Calculated properties

crystal & space group & system & theory & result & measured \\
\hline
CuFeO₅Sc₂ & #187 & - & r2SCAN+U & gain of the lowest order found, collinear or not, over the try's own 16.3 meV per magnetic atom; gain of a non-collinear order with the crystal held 21.5 meV per magnetic atom; angle between the nearest spins that lie on no one line 120 °; gain of a non-collinear order over the lowest collinear one 16.3 meV per magnetic atom; gain of a non-coplanar order over the lowest flat or collinear one 0.0 meV per magnetic atom; lead of the lowest order, collinear or not, over parallel spins 253 meV per magnetic atom & - \\
NiMoO3 & C2 & - & r2SCAN+U & energy of formation -1.62 eV per atom & - \\
FeIrV₂ & #47 & - & r²SCAN & density 10.98 g/cm³; energy above competing phases 40 meV/atom; cohesive energy 5.68 eV/atom; states at Fermi level 0.69 per eV per atom & - \\
SrGa2Si4 & Cmc21 & no spin & r²SCAN & volume 20.7 Å³ per atom & - \\
As₄GaInMn₃ & #156 & - & r2SCAN+rVV10 & largest atomic moment 3.77 μB; magnetisation 0.72 T; size of the spin polarisation at Fermi level 10 %; lead of parallel spins over the best other order 5 meV per magnetic atom & - \\
Ca₃Se₄Zr & #156 & - & r2SCAN+rVV10 & bulk modulus 67 GPa & - \\
Mn2AlGe & I4/mmm & (312) surface & r²SCAN & surface energy 1.31 J/m² & - \\
Nb2N3 & Pnma & - & r²SCAN & bulk modulus 327 GPa & bulk modulus = 300 GPa (compression in a diamond anvil cell) \\
elpasolite Cs₂EuF₆Na & - & - & the free ion's multiplets & free f ion's effective moment at 300 K 3.1 μB & - \\
AlFeTi & #164 & - & r²SCAN & energy of formation -0.35 eV per atom & - \\
NO₃ThV & #12 & - & HSE06 & net moment 0.00 μB per atom & - \\
Al₃Fe₂Si & #227 & - & r²SCAN & volume 12.8 Å³ per atom & - \\
Ge₅Pt₅Ta₄ & #19 & - & r²SCAN & volume 16.7 Å³ per atom & - \\
CrO₄Os & #30 & - & r2SCAN+U & calculated band gap 0.35 eV & - \\
Ga₂PtS₆Si & #14 & - & HSE06+D3 & calculated least direct gap 2.48 eV; density 4.68 g/cm³ & - \\
tetragonal BiCoO₃ & - & - & r2SCAN+U & density 7.95 g/cm³; energy above competing phases 42 meV/atom & - \\